DFT results

DFT (r2SCAN) predicts that H|Ge1Si2|CN at +2.72% strain with 11.5×10¹² electrons per cm² has an electric-field-induced change in E_g of 42 meV, a gate bias (V_G) of 1.66 V and a capacitance-equivalent SiO₂ thickness of 1.75 nm.

DFT (r2SCAN) gives Rh2CaSi2 (105) in I4/mmm a surface energy γ of 1.47 J/m2.

DFT (r2SCAN) gives Zn2Ba3Li3P2 in R3m a ΔE_f of -0.69 eV per atom.

HSE (33% exchange) with PBEsol spin-orbit shift gives ZnTe with P impurities at 10^19.2 cm⁻³, grown at 1000 °C under conditions corresponding to 0.3 on a scale from anion-poor (0) to anion-rich (1) an acceptor level E_A of 0.0447 eV.

r²SCAN+rVV10 predicts that AlCuSiTe4 in I-4 has an energy relative to competing phases of 2 meV atom⁻¹ and a cohesive energy E_c of 3.51 eV per atom.

DFT (r2SCAN) gives rutile titanium(IV) oxide in P42/mnm a bulk modulus B of 235 GPa. Experiment gives it a bulk modulus of 210.6 GPa (rutile, 298 K, Reuss value from single-crystal elastic constants).

DFT (r2SCAN) gives PuNi5 in P6/mmm a volume of 13.3 Å³ per atom. As measured, PuNi5 (P6/mmm) has a volume of 13.62 Å³/atom (diffraction).

r²SCAN+rVV10 predicts that Ni2ThLa in Pmmn has a volume of 21.8 Å³ per atom.

r²SCAN+rVV10 gives PbI2 in P63/mmc a ΔE_f of -0.65 eV per atom. When PbI2 (P-3m1) is measured, the formation enthalpy is -42 kcal/mol (298 K).

DFT (r2SCAN) gives anticotunnite sodium monosulfide a net spin moment of 0.00 μB/atom.

VASP (HSE06 on PBE+U geometries) gives an impurity atom of carbon in the Al12Ga21In3N36 lattice a trap energy E_T − E_V of 1.089 eV, a DLTS peak position of 501 K, a PL emission energy of 1.88 eV and a radiative electron-capture coefficient C_n of 0.398 10⁻¹³ cm³/s.

DFT (r2SCAN) gives ZnRaOSe in Cmcm an electronic part of the relative permittivity at the r²SCAN level of 5.15.